revPBE run on CoAg (space group P-6m2), spins antiparallel between neighbouring (10-11) planes finished: volume = 15.0 Å³ per atom
PBE+D3(BJ) run on ordered ReS1.5Se0.5 (space group P3m1) finished: volume = 17.3 Å³ per atom
GGA-PBEsol run on TiNbO4 (space group P-42_1m) finished: volume = 11.1 Å³ per atom
SevenNet-0 (machine-learned potential) run on Ce3Tl (space group Pm-3m), (001) biaxial strain, ε = +1% finished: volume = 28.4 Å³ per atom
GGA-PBEsol run on α-Ta2C (space group P-3m1), (0001) biaxial strain, ε = -2% finished: volume = 13.3 Å³ per atom [experiment: unstrained Ta2C (P-3m1): volume 13.77 Å³/atom (293 K, diffraction)]
GGA-PBEsol run on ordered Hg0.5Zn0.5Se (space group P3m1) finished: volume = 25.5 Å³ per atom
GGA-PBEsol run on Pb3ZrTi2O9 (space group Pm), (001) biaxial strain, ε = +1.5% finished: volume = 13.4 Å³ per atom
GGA-PBE run on A-type Pr2O3 (space group P-3m1), -1.5% uniaxial strain along [1-100] finished: volume = 15.3 Å³ per atom [experiment: unstrained Pr2O3 (P321): volume 15.40 Å³/atom (diffraction)]
LDA run on TiRu2IrO8 (space group Cmm2) finished: volume = 10.2 Å³ per atom
r²SCAN run on Zn4Se2TeS (space group Amm2) finished: volume = 23.3 Å³ per atom
GGA-PBEsol run on PdPtF6 (space group R-3) finished: volume = 13.2 Å³ per atom [experiment: volume 13.11 Å³/atom (diffraction)]
GGA-PBEsol run on Li6O2ClBr (space group P4/mmm), -2% biaxial strain in the (001) plane finished: volume = 11.5 Å³ per atom